{"compound": "BaSeS3", "space_group": "P21/m", "system": "(100) surface, 16.3 Å film", "method": "LAK", "ionization potential [eV]": 5.1}
{"compound": "ordered Cs0.5K0.5Br(11-20) surface", "space_group": "R-3m, No. 166", "system": "7.5 Å thick film", "method": "HSE06 hybrid DFT", "ionization potential [eV]": 6.0}
{"compound": "rosiaite-type SrSb2O6(10-11) surface", "system": "10.5 Å thick film", "method": "HSE06@PBE", "ionization potential [eV]": 8.3}
{"compound": "CsCl-type KCl(110) surface", "system": "15.9 Å thick film", "method": "GGA-PBEsol", "ionization potential [eV]": 5.6, "expt.": "KCl (Fm-3m): ionisation energy = 8.6 eV (slow-electron absorption)"}
{"compound": "ordered AlSe0.5S0.5", "space_group": "P63mc, No. 186", "system": "isolated sheet, 1-layer slab", "method": "PBEsol+D3(BJ)", "remark": "doubtful", "ionization potential [eV]": 6.1}
{"compound": "wurtzite ZnSe(11-20) surface", "space_group": "P63mc, No. 186", "system": "6.0 Å thick film", "method": "DFT-LDA", "ionization potential [eV]": 6.1, "expt.": "ZnSe (F-43m): ionisation energy = 6.76 eV"}
{"compound": "CsYHgSe3", "space_group": "Cmcm", "system": "(110) surface, 12.2 Å film", "method": "rev-vdW-DF2", "ionization potential [eV]": 5.2}
{"compound": "ZrSSe", "space_group": "P3m1, No. 156", "system": "isolated sheet, 3-layer slab", "method": "HSE06@PBE", "remark": "doubtful: differences from other cells or methods may come from unequal k-meshes, smearings or other settings", "ionization potential [eV]": 6.2}
{"compound": "ordered In0.5Al0.5N(110) surface", "space_group": "I-42d, No. 122", "system": "5.0 Å thick film", "method": "DFT-LDA", "ionization potential [eV]": 5.3}
{"compound": "RhTaO4", "space_group": "I41md", "system": "(110) surface, 9.5 Å film", "method": "revTPSS", "ionization potential [eV]": 6.5}
{"compound": "Ga2Al2P3As(010) surface", "space_group": "Cm, No. 8", "system": "5.9 Å thick film", "method": "GGA-PBE", "ionization potential [eV]": 5.6}
{"compound": "BN", "system": "C_N in a sheet, 6.25% C substitution", "method": "GGA-PBEsol", "ionization potential [eV]": 5.7}
{"compound": "HgTe", "space_group": "F-43m", "system": "(110) surface, 9.2 Å film", "method": "GGA-PBE", "ionization potential [eV]": 4.8, "expt.": "HgTe (F-43m): ionisation energy = 5.5 eV (photoelectric threshold)"}
{"compound": "CuInTe2(110) surface", "space_group": "I-42d, No. 122", "system": "6.5 Å thick film", "method": "GGA-PBEsol", "ionization potential [eV]": 4.8}
{"compound": "Li3Sb", "space_group": "P63/mmc", "system": "(11-20) surface, 4.6 Å film", "method": "HSE06@PBE", "ionization potential [eV]": 3.7, "expt.": "Li3Sb (α, Na3As type, P63/mmc): ionisation energy = 3.9 eV (photoemissive threshold)"}
{"compound": "Sb2SSeTe", "space_group": "R3m, No. 160", "system": "isolated sheet, 2-layer slab", "method": "r2SCAN+rVV10", "remark": "doubtful", "ionization potential [eV]": 5.1}
{"compound": "Ga3AlAs3Sb(010) surface", "space_group": "Cm, No. 8", "system": "8.2 Å thick film", "method": "HSE06@PBE", "ionization potential [eV]": 5.3}
{"compound": "Pt3SSe5", "space_group": "P31m, No. 157", "system": "isolated sheet, 2-layer slab", "method": "GGA-PBE", "remark": "doubtful", "ionization potential [eV]": 5.1}
{"compound": "β-Si3N4(0001) surface", "system": "7.3 Å thick film", "method": "GGA-PBEsol", "ionization potential [eV]": 5.8}
{"compound": "ordered Cd0.75Hg0.25Te(010) surface", "space_group": "Cm, No. 8", "system": "9.2 Å thick film", "method": "GGA-PBEsol", "ionization potential [eV]": 5.3}
{"compound": "CaI2(001) surface", "space_group": "Pnnm, No. 58", "system": "11.4 Å thick film", "method": "GGA-PBE", "ionization potential [eV]": 6.0}
{"compound": "ZnTe(110) surface", "system": "17.3 Å thick film", "method": "r2SCAN meta-GGA", "ionization potential [eV]": 5.4, "expt.": "ionisation energy = 5.76 eV ((110) face)"}
{"compound": "2H-AlP(10-10) surface", "system": "10.0 Å thick film", "method": "GGA-PBEsol", "ionization potential [eV]": 5.7}
{"compound": "ordered In0.5Ga0.5Se", "space_group": "P63mc, No. 186", "system": "isolated sheet, 1-layer slab", "method": "PBE+D3(BJ)", "remark": "doubtful", "ionization potential [eV]": 5.9}